Simulation summary

With r2SCANh, we obtain for 2H-SnS2 in P-3m1 (-0.8% biaxial strain in the (10-10) plane) a calculated min. direct gap of 2.848 eV. In experiments on unstrained SnS2 (P-3m1), the smallest direct gap is 2.88 eV (optical measurement).
Calculations on RbC$_2$N$_2$Br in C2/m with GW (G0W0@HSE06) yield a calculated min. direct gap of 8.769 eV.
Calculations on Pb$_2$SnSSe$_2$ in P$\bar{3}$m1 (-1% biaxial strain in the (10-10) plane) with BEEF-vdW yield a calculated min. direct gap of 0.305 eV.
Calculations on w-BN in P6$_3$mc with HSE06 yield a calculated min. direct gap of 10.01 eV. In the lab, BN (hexagonal layered, P63/mmc) shows a smallest direct gap of 6.36 eV (film, 300 K, photocurrent excitation spectroscopy).
With r²SCAN, we obtain for SiO2 in P6322 (+3.38% shear strain between [11-20] and [1-100]) a calculated min. direct gap of 6.226 eV. Experiment gives unstrained SiO2 (P42/mnm) an optical gap of 8.75 eV (single crystal, 290 K, optical absorption threshold).
Calculations on SO2 in P212121 with B3LYP yield a calculated min. direct gap of 4.764 eV.
With vdW-DF-cx, we obtain for AgMg$_2$GaSe$_4$ in I$\bar{4}$2m a calculated min. direct gap of 1.589 eV.
With HISS, we obtain for BeZn$_2$S$_3$ in P3m1 (at 1 GPa) a calculated min. direct gap of 4.687 eV.